Computed values

DFT (r2SCAN) predicts that K₂UGeO₆ (P4₂/m) (remark: has imaginary modes) has a largest imaginary phonon frequency of -25 cm-1, an ω_max of 881 cm-1 and a highest zone-center longitudinal optical phonon frequency of 870 cm-1.
DFT (r2SCAN) gives L12 LaTl3 (Pm-3m) a superconducting gap Δ of 0.19 meV, a relative spread of the superconducting gap of 20 %, a λL of 44 nm, a SC coherence length (ξ) of 540 nm, an electronic specific heat coefficient γ including electron-phonon enhancement of 8.4 mJ/(K² mol of formula units) and a total density of states at EF (spin up + spin down) of 0.55 per eV per atom.
r²SCAN+rVV10 predicts that CsAuPSeS2 (C2/m) (at 300 K) has a frequency below which phonons contribute 50% of κL of 24 cm-1 and a frequency below which phonons contribute 90% of κL of 66 cm-1.
r²SCAN+SOC predicts that electrons in the conduction band of RbGeBr₃ (Pna2₁) has a Seebeck coefficient at 300 K and a carrier concentration of 1e+18 cm⁻³ of -446 μV/K, a Seebeck coefficient at 300 K and a carrier concentration of 1e+19 cm⁻³ of -259 μV/K, a Seebeck coefficient at 300 K and a carrier concentration of 1e+20 cm⁻³ of -130 μV/K and a Seebeck coefficient at 300 K and a carrier concentration of 1e+21 cm⁻³ of -63 μV/K.
DFT (r2SCAN) gives BiCuZrS₄ (Imma) a Bi-projected ⟨ωph⟩ of 81 cm-1, a Cu-projected ⟨ωph⟩ of 100 cm-1, a Zr-projected ⟨ωph⟩ of 146 cm-1 and a S-projected ⟨ωph⟩ of 232 cm-1.
r²SCAN and r²SCAN+rVV10 predicts that Ag₂In₂TeS₃ (C2) has a max. polar LO freq. of 336 cm-1.
r²SCAN and r²SCAN+rVV10 gives La₃CuSnSe₇ (P6₃) a max. polar LO freq. of 269 cm-1.
DFT (r2SCAN) predicts that YMg₂Pd₅ (I4/mmm) has a superconducting critical temperature Tc at μ* = 0.10 of 0.00 K and a superconducting critical temperature Tc at μ* = 0.16 of 0.00 K.
r²SCAN+U predicts that Ba₃MnSn₂O₉ (P3̄m1) has a mean force-constant self-term for Ba of 130 N/m, a mean force-constant self-term for Mn of 315 N/m, a mean force-constant self-term for Sn of 388 N/m and a mean force-constant self-term for O of 158 N/m.
r²SCAN+SOC gives holes in the valence band of monoclinic LaS₂ (remark: The undoped crystal's own electrons and holes change the coefficient by 10 μV/K or more up to 10¹⁸ per cm³ at 900 K, and the second set's often at heavier doping and lower temperature too. Those values hang on the gap, and on giving electrons and holes the same relaxation time. r2SCAN usually makes a gap too narrow. HSE06 gives these bands a gap of 1.33 eV) a Seebeck coefficient at 300 K and a carrier concentration of 1e+18 cm⁻³ of 586 μV/K, a Seebeck coefficient at 300 K and a carrier concentration of 1e+19 cm⁻³ of 389 μV/K, a Seebeck coefficient at 300 K and a carrier concentration of 1e+20 cm⁻³ of 198 μV/K and a Seebeck coefficient at 300 K and a carrier concentration of 1e+21 cm⁻³ of 40 μV/K.
DFT (r2SCAN) predicts that SrPtGeO5 (C2/c) (remark: has imaginary modes; without LO-TO splitting) has a maximum zone-center phonon frequency (no LO-TO splitting) of 786 cm-1.
DFT (r2SCAN) predicts that SrRh₂P₂ (I4/mmm) has a λe-ph of 0.59, a partial λ of the lowest three phonon branches relative to λ_tot of 41 %, a critical temperature for superconductivity of 2.3 K, an anisotropic superconducting transition temperature of 2.8 K, a Tc^McMillan of 2.7 K and a Tc (Allen-Dynes) of 2.8 K.
HSE06+SOC predicts that electrons in the conduction band of Hf₂Pt₂GaSb (I4̄2d) has a Seebeck coefficient at 300 K and a carrier concentration of 1e+18 cm⁻³ of -515 μV/K, a Seebeck coefficient at 300 K and a carrier concentration of 1e+19 cm⁻³ of -323 μV/K, a Seebeck coefficient at 300 K and a carrier concentration of 1e+20 cm⁻³ of -169 μV/K and a Seebeck coefficient at 300 K and a carrier concentration of 1e+21 cm⁻³ of -50 μV/K.
PBEsol+U gives TiTaO4 (I41md) (remark: signs depend on the cell's orientation) a piezoelectric strain coefficient d15 of -3.3 pC/N, a piezoelectric strain coefficient d31 of 0.3 pC/N and a piezoelectric strain coefficient d33 of -1.2 pC/N.
HSE06+SOC predicts that holes in the valence band of BaIn₂Se₂S₂ (Cccm) has a peak τ-scaled power factor σS²/τ at 300 K under the constraint abs(S) ≥ 100 μV K⁻¹ of 5.3 ×10¹⁰ W/(m K² s).
r²SCAN+rVV10 predicts that Ga2TeSe4 (I4/m) (at 300 K) has a phonon thermal conductivity of 4.7 W m⁻¹ K⁻¹, a kL (no isotope scattering) of 4.8 W m⁻¹ K⁻¹, a phonon thermal conductivity for a grain size of 100 nm of 2.8 W m⁻¹ K⁻¹, a lattice thermal diffusivity of 3.1 mm²/s, an isochoric volumetric heat capacity of 1.53 MJ/(m³ K) and a heat-capacity-weighted anharmonic linewidth (% of frequency) of 1.2.
DFT (r2SCAN) gives NdAg2Ge2 (I4/mmm) a square root of the per-axis mean-square displacement (MSD) of Nd at 0 K of 0.037 Å, a square root of the per-axis mean-square displacement (MSD) of Ag at 0 K of 0.043 Å and a square root of the per-axis mean-square displacement (MSD) of Ge at 0 K of 0.042 Å.
r²SCAN+rVV10 gives tetradymite (Bi₂Te₂S) (at 600 kelvin) a phonon thermal conductivity of 1.0 W m⁻¹ K⁻¹, a kL (no isotope scattering) of 1.0 W m⁻¹ K⁻¹, a phonon thermal conductivity for a grain size of 100 nm of 0.81 W m⁻¹ K⁻¹, a lattice thermal diffusivity of 0.79 mm²/s, an isochoric volumetric heat capacity of 1.29 MJ/(m³ K) and a heat-capacity-weighted anharmonic linewidth (% of frequency) of 7.1.
hybrid DFT (HSE06) predicts that the XPS Ge 3d5/2 signal of BaGe₄O₉ (P321) has a binding energy relative to the valence band maximum of 28.25 eV.
DFT (r2SCAN) predicts that ordered Hf₀.₅Ti₀.₅O₂ (P1) has a refractive index with the optical electric field at polar angle 88° from the z-axis and azimuthal angle 91° from the x-axis of 2.224, a refractive index with the optical electric field at polar angle 16° from the z-axis and azimuthal angle −172° from the x-axis of 2.351 and a refractive index with the optical electric field at polar angle 74° from the z-axis and azimuthal angle 0° from the x-axis of 2.369.
r²SCAN+SOC predicts that electrons in LaI3 (Cmcm) has a Seebeck coefficient at 300 K and a carrier concentration of 1e+18 cm⁻³ of -539 μV/K, a Seebeck coefficient at 300 K and a carrier concentration of 1e+19 cm⁻³ of -342 μV/K, a Seebeck coefficient at 300 K and a carrier concentration of 1e+20 cm⁻³ of -157 μV/K and a Seebeck coefficient at 300 K and a carrier concentration of 1e+21 cm⁻³ of -27 μV/K.
DFT (r2SCAN) gives Ta₁₂O₂₉ (C2/m) a mean force-constant self-term for Ta of 529 N/m and a mean force-constant self-term for O of 237 N/m.
hybrid DFT (HSE06) gives the O 1s core level of Pb3O4 (P42/mbc) a binding energy relative to the valence band maximum of 526.98 eV.
r²SCAN+SOC predicts that holes in CsHSO4 (P21/c) (remark: The holes are so heavy that they may hop rather than move in bands, which the calculation assumes) has a Seebeck coefficient at 900 K and a carrier concentration of 1e+18 cm⁻³ of 858 μV/K, a Seebeck coefficient at 900 K and a carrier concentration of 1e+19 cm⁻³ of 660 μV/K, a Seebeck coefficient at 900 K and a carrier concentration of 1e+20 cm⁻³ of 461 μV/K and a Seebeck coefficient at 900 K and a carrier concentration of 1e+21 cm⁻³ of 260 μV/K.
r²SCAN+SOC predicts that SrBi₂O₆ (P6₃/mcm) has an undoped electrical conductivity over relaxation time along the a axis at 900 K of 0.00028 ×10¹⁸ per Ω m s and a c-axis electrical conductivity per relaxation time σ/τ of the undoped material at 900 K of 0.00031 ×10¹⁸ per Ω m s.
r²SCAN+rVV10 gives alpha-GaGeTe (remark: without LO-TO splitting) a maximum zone-center phonon frequency (no LO-TO splitting) of 297 cm-1. Experiment gives it a highest zone-centre phonon of 296 cm⁻¹ (alpha, trigonal layered, 300 K, Raman scattering).
DFT (r2SCAN) gives Tb2O3 (C2/m) a total (electronic + ionic) dielectric constant of 22.0. In the lab, Tb2O3 (Ia-3) shows a static permittivity of 13.3 (polycrystal, 298 K).
DFT (r2SCAN) gives MgTiSiO₅ (Cc) (remark: signs depend on the cell's orientation) a piezoelectric strain coefficient d31 of -1.0 pC/N, a piezoelectric strain coefficient d32 of 17.9 pC/N, a piezoelectric strain coefficient d33 of -66.3 pC/N and a piezoelectric strain coefficient d35 of 44.0 pC/N.
DFT (r2SCAN) predicts that Cu₂BeGeS₄ (I4̄2m) (remark: signs depend on the cell's orientation) has a piezoelectric strain coefficient d14 of -1.3 pC/N and a piezoelectric strain coefficient d36 of -0.9 pC/N.
DFT (r2SCAN) predicts that the XPS S 2p signal of herzenbergite (SnS) (reference: 2H-TaS2, in space group 194) has a binding energy relative to the valence band maximum of 161.15 eV, a core-level ΔEb of 0.34 eV, an initial-state component of the XPS chemical shift of 0.30 eV and a final-state contribution to the core-level shift of 0.05 eV.
HSE06+SOC predicts that electrons in the conduction band of Ag₂BeGeS₄ (I4̄) has a peak τ-scaled power factor σS²/τ at 300 K under the constraint abs(S) ≥ 100 μV K⁻¹ of 2.0 ×10¹⁰ W/(m K² s) and a peak τ-scaled power factor σS²/τ at 600 K under the constraint abs(S) ≥ 100 μV K⁻¹ of 14 ×10¹⁰ W/(m K² s).
r²SCAN and r²SCAN+rVV10 gives Sr₂Ca₂BiSbO (I4mm) a total (electronic + ionic) dielectric constant of 17.7.